Simulation summary

According to DFT-PBEsol, a neutral Zr vacancy in ScHf2ZrN4 in P2/m (32-atom cell, from the pure elements) has an E_f of 3.4 eV.
At the DFT (r2SCAN) level, a P_S center (next to 4 Sc) in AgSc5S8 in I-4m2 (site fraction 1/16) shows a calculated maximum gap around the Fermi energy of 1.499 eV and a calculated gap between the highest occupied and lowest unoccupied levels of 0.000 eV.
According to optPBE-vdW, Cu2Pd5Hf in C2/m has a density of states within about 0.4 eV of the Fermi energy of 0.274 states/eV per atom.
At the vdW-DF2 level, a slab cut parallel to the (110) plane of PbO2 (plumbic oxide) (thickness ≈ 9 Å, Se substituted for the outermost O) shows an electron affinity χ of 6.1 eV.
According to HLE17, a (010)-oriented surface of TlI3 (thallous triiodide) in Pnma (thickness t = 12.4 Å) has an electron affinity χ of 5.5 eV.
At the DFT-PBEsol level, a Cu_i⁰ center in SnCdNa2Cl6 in R3 (vs. pure elements, 30 atoms/cell) shows an E_f of 2.1 eV.
At the r²SCAN+rVV10 level, GaFeMnV(110) in F-43m (thickness t = 6.0 Å) (remark: doubtful) shows a density of states within about 0.2 eV of the Fermi energy of 0.516 states/eV per atom, a DOS spin polarization near EF of -25.42 % and a largest local spin magnetic moment μ_spin of 3.939 Bohr magnetons.
According to SOGGA, TiTa3P4 in C2 has a density of states within about 0.4 eV of the Fermi energy of 0.495 states/eV per atom.
According to DFT (r2SCAN), IrHfGe in Pnma has an a-axis lattice constant of 6.513 Å, a lattice parameter b of 4.022 Å and a c of 7.528 Å. Experiment gives it a = 6.49, b = 4.014, c = 7.52 Å (polycrystal, 295 K, powder XRD, on the paper's own axes).
At the hybrid DFT (HSE06) level, GaPtV(110) in I4mm (thickness t = 7.8 Å) shows a density of states within about 0.2 eV of the Fermi energy of 0.555 states/eV per atom.
At the DFT-PBEsol level, ordered Ga0.8Al0.2P0.2Sb0.8 in R3m shows a C33 of 112.9 GPa, a C44 of 28.90 GPa, a Poisson's ratio νH in the Hill approximation of 0.263, a calculated Vickers hardness (empirical relation) of 4.756 GPa, a longitudinal sound speed in the polycrystalline material of 4.388 km/s and a S-wave velocity of the polycrystalline material of 2.490 km/s.
According to DFT (r2SCAN), ordered ZnS0.8Se0.2 in I-4 has a formation energy of -1.0 eV atom⁻¹.